DFT results

Formula & Symmetry & Case & Theory & Remark & Result & lab value \\
\hline
ZnGeSn2O6 & R3 & - & DFT (r2SCAN) & doubtful: it includes the strain energy of another functional's geometry & formation energy -1.56 eV per atom & - \\
Mg₂Ag₅ & Immm, #71 & - & SevenNet-0 (machine-learned potential) & - & bulk modulus 72 GPa & - \\
(112̄0)-oriented GaAlNP surface & P3m1, #156 & d_slab = 5.3 Å & PET-MAD-S 1.6 (machine-learned potential) & - & surface energy 0.72 J/m² & - \\
Sc₄AlN₅ & C2/m, #12 & neutral N vacancy (V(N)) (next to 2 Al and 4 Sc), 30-atom cell, chemical potentials of the pure elements & DFT (PBEsol) & - & formation energy 3.25 eV & - \\
fcc magnesium metal & - & neutral interstitial N (Nᵢ), 27-atom cell, chemical potentials of the pure elements & PET-OMat-S (machine-learned potential) & - & formation energy -1.17 eV & - \\
GeSi2N4 & P21/m & (010) surface, 4.4 Å film & DFT (PBE) & - & ionization energy 5.94 eV & - \\
InGaSe2 & R3m & neutral H interstitial, 28-atom cell & PBE+D3(BJ) & - & largest shift of a host atom 0.569 Å & - \\
sodium zinc antimonide & P4/nmm, #129 & Ga incorporated on the Zn sublattice (Ga(Zn)), site fraction 1/8 & DFT (r2SCAN) & - & lattice constant a 4.485 Å; lattice constant c 7.349 Å; mean distance from the doped site to its 4 nearest neighbours 2.776 Å; change in volume per atom 1.627 % & - \\
Al₆As₂PSb₃ & Cm, #8 & - & DFT (r2SCAN) & - & volume 25.6 Å³ per atom & - \\
Al₇GaTe₄Se₄ & - & two-dimensional (2D) nanosheet & DFT (PBE) & doubtful: it includes the strain energy of another functional's geometry & energy of mixing from Ga2TeSe and Al2TeSe as such sheets -8.949 meV/atom & - \\
NaCl-type scandium monosulfide & - & - & DFT (PBE) & doubtful: it includes the strain energy of another functional's geometry & formation energy -1.89 eV per atom & formation enthalpy = -413 kJ/mol (powder, 298 K, mass-loss Knudsen effusion) \\
Mn3Si & Fm-3m & - & LAK & - & density of states within about 0.4 eV of the Fermi level 0.646 states/eV per atom; spin polarisation near the Fermi level 36.10 %; largest spin moment on one atom 3.019 μB & ordered moment = 1.72 μB (single crystal, for Mn, single-crystal neutron diffraction) \\
(101̄0)-oriented TiNb₃Ru₆Al₂ surface & P3̄m1, #164 & d_slab = 11.3 Å & PET-OMat-S (machine-learned potential) & - & surface energy 2.46 J/m² & - \\
(100)-oriented CoPdGe surface & P4/nmm, #129 & d_slab = 5.4 Å & DFT (PBEsol) & - & density of states within about 0.2 eV of the Fermi level 1.033 states/eV per atom; spin polarisation near the Fermi level -57.55 %; largest spin moment on one atom 1.030 μB & - \\
AlGaCl₆ & C2, #5 & two-dimensional (2D) nanosheet, thickness of 2 layers & PBE+D3(BJ) & - & mean distance to the nearest neighbour 2.339 Å; height between the outermost atoms 8.624 Å; mean spacing of the layers 5.919 Å & - \\
(010)-oriented YInB₂N₄ surface & Cm, #8 & d_slab = 7.2 Å & DFT (PBEsol) & - & electron affinity 3.08 eV & - \\
SnGe & P3̄m1, #164 & - & r2SCAN+D3(BJ) & - & density of states within about 0.2 eV of the Fermi level 0.191 states/eV per atom & - \\
cobalt monophosphide & - & (100) thin film, around 8 Å in thickness & DFT (PBEsol) & - & density of states within about 0.2 eV of the Fermi level 0.649 states/eV per atom & - \\
calcite-type ferric borate & R3̄c, #167 & Si incorporated on the B sublattice (Si(B)), Si doping level: 12.5% & DFT (r2SCAN) & not the ground state & lattice constant a 4.666 Å; lattice constant c 14.48 Å; mean distance from the doped site to its 3 nearest neighbours 1.675 Å; change in volume per atom 0.912 % & - \\
Y₂Sc₂In₃N₇ & Imm2, #44 & C incorporated on the N sublattice (C(N)) (site 1 of 7), C doping level: 7.14% & r2SCAN+rVV10 & doubtful: the moment doesn't fit the electron count, so bands are partly filled on this k-mesh & calculated widest gap near the Fermi level 0.916 eV; calculated gap between filled and empty levels 0.000 eV & - \\
(010)-oriented AlGaAs₂ surface & Cm, #8 & d_slab = 11.9 Å & HSE06@PBE & - & electron affinity 3.61 eV & - \\
Rh3Co4Ru5 & C2 & - & DFT (PBEsol) & doubtful & magnetic moment 0.32 μB per atom & - \\
(001)-oriented SnZnSi₂O₆ surface & C2/c, #15 & d_slab = 5.1 Å & PBE0@PBE & - & electron affinity 1.97 eV & - \\
InGaAl4N6 & Cm & O substituting for N (site 1 of 6), 1 in 24 & DFT (r2SCAN) & - & lattice constant a 16.70 Å; lattice constant b 3.183 Å; lattice constant c 5.162 Å; mean distance from the doped site to its 4 nearest neighbours 2.008 Å; change in volume per atom 0.786 % & - \\
TiO2 & - & (110) film, about 8 Å thick & DFT (PBE) & - & electron affinity 4.37 eV & - \\
silicon & - & two-dimensional (2D) nanosheet & DFT (PBEsol) & doubtful & work function 4.65 eV & - \\
Ge₃Si₃N₈ & R3, #146 & Al incorporated on the Si sublattice (Al(Si)), site fraction 1/6 & PET-OMat-S+D3(BJ) (machine-learned potential) & - & substitution energy 0.63 eV & - \\
Cs₃CuO & P6₃/mmc, #194 & Cl incorporated on the O sublattice (Cl(O)), site fraction 1/6 & WC & doubtful & net spin moment of the cell 0.046 μB; largest spin moment on one atom 0.002 μB & - \\
(010)-oriented auric sulfide surface & Fdd2, #43 & d_slab = 10.6 Å & WC & doubtful: it includes the strain energy of another functional's geometry & surface energy 0.53 J/m² & - \\
(110)-oriented TiTaRu₂ surface & P4/mmm, #123 & d_slab = 8.7 Å & DFT (PBEsol) & - & density of states within about 0.2 eV of the Fermi level 0.697 states/eV per atom & - \\
Mg₃ZnSn₂Si₂O₁₂ & R3, #146 & - & DFT (PBEsol) & - & electron effective mass 0.33 electron masses & - \\
Sn3PbS4 & Pm-3m & - & PET-OMat-S (machine-learned potential) & - & bulk modulus 55 GPa & - \\